Calculated properties

VIr2Rh [P4/mmm, tetragonal] ((110) biaxial strain, ε = +1%) was studied in r2SCAN+SOC, where its density of states within about 0.2 eV of the Fermi level equals 0.507 states/eV per atom, its mean Fermi velocity equals 4.943 10⁵ m/s, its energy relative to the unstrained cell equals 5.870 meV/atom and its mean in-plane stress, positive in tension equals 6.733 GPa. Within r2SCAN meta-GGA, ordered Cd0.6Mg0.4Se0.2Te0.8 [I-4m2, tetragonal] is found to have a density of 4.906 g/cm³, a mean distance to the nearest neighbour of 2.761 Å, a lattice constant a of 4.562 Å, a lattice constant c of 31.72 Å and a mean distance from the Mg site to its 4 nearest neighbours of 2.708 Å. Within DFT (PBEsol), RhCu5 [P4/mmm, tetragonal] (at the lattice parameters of AuCu5) is found to have a density of states within about 0.2 eV of the Fermi level of 0.724 states/eV per atom, a Drude plasma energy (mean over directions) of 5.495 eV, a Drude plasma energy (in the basal plane) of 6.005 eV, a Drude plasma energy (along c) of 4.300 eV, a resistivity times mean free path, ρλ (mean over directions) of 8.509 10⁻¹⁶ Ω m² and a resistivity times mean free path, ρλ (in the basal plane) of 7.047 10⁻¹⁶ Ω m². Within r2SCAN meta-GGA, BaIn2Ga2 [I4/mmm, tetragonal] ((110) biaxial strain, ε = +2.4%) (remark: without LO-TO splitting) is found to have a highest zone-center phonon frequency of 189 cm⁻¹. Within r2SCAN meta-GGA, rhombohedral BiFeO3 [R3c, rhombohedral] is found to have a volume of 12.5 Å³ per atom. Experimentally, it has a volume of 12.47 Å³/atom (295 K, diffraction). Fe2NiRu5 [I4/mmm] was studied in MS0 (remark: doubtful: it includes the strain energy of another functional's geometry), where its formation energy equals 0.26 eV per atom. Within WC, Hf2ZrN [Cmmm, orthorhombic] ([010] axis strained uniaxially by +1.2%) is found to have a density of states within about 0.2 eV of the Fermi level of 0.467 states/eV per atom and a mean Fermi velocity of 3.755 10⁵ m/s. TaWMo2N4 [P-3m1, trigonal] (P = 12 GPa) was studied in DFT (PBEsol), where its resistivity at 300 K equals 12.3 μΩ cm.